Sr$_{2}$HfSnO$_{6}$ in #127 | GGA-PBEsol | theoretical energy gap 2.61 eV
SiC (carborundum) in #166 | LAK | V/N 11.1 Å³ per atom; vs experiment: SiC (R3m): volume 10.36 Å³/atom (diffraction)
Na4RuIrO6 in C2 | HSE06@PBE | theoretical energy gap 0.92 eV
Hf$_{2}$TiSiO$_{8}$ in #119, +3.6% shear strain between [110] and [001] | GGA-PBEsol | ε$_{s}$ 16.6
InN in F-43m | PET-OMAD-S+D3(BJ) (machine-learned potential) (remark: without LO-TO splitting) | maximum zone-center phonon frequency (no LO-TO splitting) 469 1/cm; vs experiment: InN (F-43m): highest zone-centre phonon 457 cm⁻¹ (film, Raman scattering)
ordered WSe$_{1.5}$Te$_{0.5}$ in #156, -2% uniaxial strain along [11-20] | optB88-vdW | hole effective mass m$_{h}$* harmonically averaged over directions 1.057 m_e | ΔE vs. the undeformed cell 4.741 meV per atom | uniaxial tensile stress (negative in compression) -3.409 GPa
titanium(IV) oxide(B) in #12, +1% uniaxial strain along [010] | GGA-PBE | cell parameter a 12.24 angstrom | b lattice parameter 3.797 angstrom | c lattice constant 6.609 angstrom | calculated density 3.610 g/cc | average nearest-neighbor distance 1.869 angstrom | d$_{min}$(Ti–first shell) 1.777 angstrom; vs experiment: TiO2 (C2/m): a = 12.179, b = 3.741, c = 6.525 Å (powder, diffraction, on the paper's own axes); unstrained TiO2 (TiO2(B), monoclinic, C2/m): density 3.73 g/cm³
PbMg3Se2Te2 in R3m | PET-MAD-S 1.6 (machine-learned potential) | single-crystal elastic constant C44 33.31 GPa | Poisson's ratio from the Hill-averaged bulk and shear moduli 0.253 | longitudinal sound speed in the polycrystalline material 4.023 km/s | isotropic aggregate V$_{S}$ 2.313 km/s | θ$_{D}$^el 259.8 K
hcp Cu in P63/mmc, +2% biaxial strain in the (11-20) plane | MEAM (force field) | ΔE vs. the undeformed cell 6.737 meV per atom | average in-plane stress (σ$_{xx}$ + σ$_{yy}$)/2 (tensile > 0) 4.555 GPa
ZrGeO$_{4}$ (zirconium orthogermanate) in #115 | revPBE | V/N 11.2 Å³ per atom; vs experiment: ZrGeO4 (I41/a): volume 10.41 Å³/atom (diffraction)
TiTaAl$_{6}$ in #12, +1% biaxial strain in the (001) plane | GGA-PBEsol | longest Ti–neighbour distance in the first coordination sphere 2.897 angstrom | ε$_{zz}$ (z normal to the (001) plane) -0.592 %
ordered NiGe$_{0.5}$Si$_{0.5}$ in #31 | GGA-PBE (remark: doubtful: it includes the strain energy of another functional's geometry) | formation energy -0.39 eV/atom